* Mg8O32S7Te (Cm, monoclinic): r2SCAN0 mean atomic volume 11.1 Å³/atom
* Ga2O3 (Pnma, orthorhombic): GGA-PBEsol D_calc 5.91 g/cm^3, signed distance to the hull of all other phases (positive above) -315 meV atom⁻¹; vs expt.: Ga2O3 (α, corundum, R-3c): density = 6.4666 g/cm³
* CdV2O4(OH)2 (Pnma), ion: Cu, by: interstitial, directions: 1: a search for hops corrected in HSE06 (with a learned potential, which alone relaxed some or all structures) (remark: here with no correction for the supercell's size) E_m (Cu_i, lowest-barrier path, HSE06) 0.79 eV
* C14 LuTc2: r²SCAN formation energy per atom -0.28 eV/atom
* AgAsSr (P6_3/mmc, hexagonal): r²SCAN shear modulus μ 35 GPa, Young's modulus of elasticity 87 GPa
* Al3MoSiV (Pc, monoclinic): GGA-PBEsol D_calc 4.94 g/cm^3, DOS(E_F) 0.39 per eV per atom
* 1T-VS2 (P-3m1): r2SCAN+rVV10 D_calc 3.62 g/cm^3, signed distance to the hull of all other phases (positive above) 27 meV atom⁻¹, E_coh per atom 4.73 eV/atom
* BiCu4Li2O8 (I4/mmm, tetragonal): r²SCAN D_calc 5.21 g/cm^3, signed distance to the hull of all other phases (positive above) 73 meV atom⁻¹, E_coh per atom 3.96 eV/atom, DOS(E_F) 0.16 per eV per atom
* Au3Pt10Zn3(001) (C2/m, monoclinic): RPBE (remark: on (001), nearest to Pt) E_a(H2(g) dissociative adsorption, RPBE) 0.17 eV, RPBE dissociative adsorption energy of H2 (adjacent fragments) -0.11 eV
* B2Li3N4Y (P-3m1, trigonal): PBEsol ΔSCF, scaled to measurement estimated lowest 4f→5d absorption energy of Ce³⁺ 2.53 eV
* Hf9LiMg2N12 (P-3m1, trigonal): r²SCAN formation energy per atom -1.83 eV/atom
* full-Heusler Fe2TiGe (Fm-3m): r²SCAN shear modulus μ 149 GPa, Young's modulus of elasticity 369 GPa
* B2Co3O6 kotoite: r²SCAN net magnetic moment μ 0.00 μB/atom
* Fe3Rh (P4/nmm, tetragonal): r²SCAN shear modulus μ 69 GPa, Young's modulus of elasticity 184 GPa
* ThHfO4 (I41/a): r2SCAN+rVV10 D_calc 9.88 g/cm^3, signed distance to the hull of all other phases (positive above) 79 meV atom⁻¹, E_coh per atom 8.05 eV/atom
* HfO15Pb5Si4(001) (P1, triclinic): r²SCAN (remark: perhaps lowered by a distortion) surface energy 1.00 J/m2